Computed values

1. Li2TaNbO6 in C2/m, +2.4% uniaxial strain along [100], other dimensions held: HSE06@PBE calculated band gap 5.68 eV
2. MgCdZnS3 in P3m1, +2.4% (0001) biaxial strain, out-of-plane dimension fixed: r2SCAN+D3(BJ) hole mass (harmonic mean over directions) 0.566 m_e
3. AuGaSTe in Pm: PET-OMat-S (machine-learned potential) bulk modulus 16 GPa
4. EuAl2Si2 in P-3m1: LDA net moment 1.37 μB per atom [measured: saturation moment per atom = 1.4 μB (single crystal, in a saturating field, 2 K, SQUID magnetisation)]
5. Al2PAs in Cc: PBEsol density 3.058 g/cm³, mean distance to the nearest neighbour 2.394 Å, lattice constant a 13.67 Å, lattice constant b 7.891 Å, lattice constant c 6.830 Å, β of the conventional cell 109.5 °
6. WPO5 in Pnma, -1% uniaxial strain along [010]: PBEsol longest distance from O to its first shell of neighbours 1.857 Å, mean transverse strain 0.356 %
7. CaAl2Ge2 in P-3m1: PET-OMat-S (machine-learned potential) volume 21.9 Å³ per atom [measured: volume = 21.68 Å³/atom (293 K, diffraction)]
8. KLaTi2O6 in Fm-3m: MS2 (remark: doubtful) hole mass (harmonic mean over directions) 1.221 m_e
9. NiAg in Cmmm: revTPSS net moment 0.16 μB per atom
10. W3GeSi5 in Cm: PET-OMat-S (machine-learned potential) volume 14.0 Å³ per atom
11. ScNi6Bi2 in P3m1: PBE energy of formation -0.09 eV per atom
12. TaMoN2 in P-3m1: PBE energy of formation -0.67 eV per atom
13. Y2TaNbO8 in P2, at 8 gigapascals: MACE-MPA-0+D3(BJ) (machine-learned potential) volume 11.9 Å³ per atom
14. Li2ReMoO6 in R-3: MACE-MPA-0 (machine-learned potential) volume 11.0 Å³ per atom
15. GaAl5P3As3 in P3m1, +2% (0001) biaxial strain, out-of-plane dimension fixed: LDA hole mass (harmonic mean over directions) 0.261 m_e, energy relative to the unstrained cell 10.17 meV/atom, mean in-plane stress, positive in tension 3.699 GPa
16. IrNi3Si4 in Pm: r2SCAN+rVV10 density of states within about 0.2 eV of the Fermi level 0.248 states/eV per atom